ZrO2 (P42/nmc), +3% biaxial strain in the (110) plane, other dimensions held; GW (G₀W₀@PBE); calculated band gap 5.35 eV; vs lab value: unstrained ZrO2 (tetragonal, P42/nmc): band gap = 5.8 eV
BiAgSCl2 (Cmcm); HSE06@PBE; calculated band gap 2.18 eV
olivine lithium iron(II) phosphate, (001)-plane biaxial strain: -1%; r2SCAN meta-GGA (remark: not the ground state); calculated band gap 1.11 eV
Zr2SnBaO6 (Pmm2); HSE06@PBE; calculated band gap 4.19 eV
HgF2 (P42/mnm); PBE0; calculated band gap 3.72 eV
tungsten sulfide selenide (P-3m1); PBE+D3(BJ); calculated band gap 0.86 eV; vs lab value: WSeS (P3m1): optical gap = 1.9 eV (film, 1 layer, 0 K, photoluminescence)
KLiNb2O6 (R3), -1% biaxial strain in the (0001) plane; DFT (PBE); calculated band gap 4.05 eV
wurtzite aluminium nitride (P6_3mc); SCAN; calculated band gap 4.94 eV; vs lab value: band gap = 6.2 eV (wurtzite, 300 K, direct)
W2Se3Te, nanosheet; HSE06@PBE; calculated band gap 1.89 eV
zinc-blende ZnTe; HSE06@PBE; calculated band gap 1.90 eV; vs lab value: band gap = 2.39 eV (2 K)
2H-aluminum monophosphide; GW (G₀W₀@PBE); calculated band gap 2.76 eV; vs lab value: AlP (cubic, F-43m): band gap = 2.42 eV
InGaO3 (Cm), -1.6% biaxial strain in the (010) plane; HSE06+D4; calculated band gap 3.22 eV; vs lab value: unstrained InGaO3 (β-Ga2O3 type, C2/m): band gap = 3.3 eV (approximate)
Ga2PI (P3m1); rVV10; calculated band gap 0.38 eV
tetragonal PbTiO3 (P4mm); DFT (PBEsol); calculated band gap 1.69 eV
dilithium cuprate (Immm); HSEsol; calculated band gap 2.84 eV
CuAu-ordered Ga2PAs, (001)-plane biaxial strain: -1%; HSE06@PBE; calculated band gap 1.75 eV; vs lab value: unstrained Ga2PAs (alloy, F-43m): band gap = 2.0 eV (300 K)
willemite-II trisilicon tetranitride (I-43d); B3LYP; calculated band gap 6.16 eV; vs lab value: Si3N4 (amorphous): band gap = 5.0 eV (stoichiometric)
BaGeAs2 (P3m1), using the PbGeAs2 cell parameters; r²SCAN+D3(BJ); calculated band gap 0.00 eV
SnNa2CSiO7 (P2_1/m); DFT (PBE); calculated band gap 3.26 eV
nickeline (nickel monoarsenide) (P6_3/mmc), under an applied pressure of 10 GPa; revPBE; calculated band gap 0.00 eV; vs lab value: NiAs (niccolite, P63/mmc) at ambient pressure: band gap = 0 eV (metallic, no gap)
Al8Cu3Rh (C2); DFT (PBEsol); calculated band gap 0.00 eV
Ga2Au2ZrSr (Imm2), under an applied pressure of 0.5 GPa; PW91; calculated band gap 0.00 eV
GST-124 (I-4m2), under an applied pressure of 1 GPa; PBE0; calculated band gap 0.00 eV
SnMg2SiO6 (Cm); HSE06@PBE; calculated band gap 4.09 eV
Hf8O13 (R-3), (10-10)-plane biaxial strain: -0.8%; PBE0@PBE; calculated band gap 2.00 eV
ZnMgO2 (Pmmn), (010)-plane biaxial strain: +1%; HSE06@PBE; calculated band gap 4.15 eV; vs lab value: ZnMgO2 (alloy, P63mc): band gap = 4.5 eV (film)
lutetium orthoniobate (P-4m2), under an applied pressure of 10 GPa; GW (G₀W₀@PBE) (remark: doubtful: the step to a band edge, which was taken from another method's bands, may not hold here); calculated band gap 0.88 eV
SrSiAs (R3); AM05; calculated band gap 0.00 eV
cristobalite-like boron orthophosphate, (001)-plane biaxial strain: -3%; GW (G₀W₀@LDA); calculated band gap 10.43 eV
GeSiN2O (Cm); HSE06@PBE; calculated band gap 4.79 eV
NbAlPbLaO6 (F-43m); PBE+SOC; calculated band gap 0.00 eV
half-Heusler lithium zinc nitride; GW (G₀W₀@PBE); calculated band gap 1.08 eV; vs lab value: band gap = 1.98 eV (photoacoustic spectroscopy)